## rock-salt MgO, ε_biax = +2.4% in the (111) plane
PBE results
remark: without LO-TO splitting
top zone-centre optical mode: 335 cm^-1
measured: unstrained MgO (rocksalt, Fm-3m): highest zone-centre phonon = 396 cm⁻¹ (single crystal, 300 K, infrared spectroscopic ellipsometry)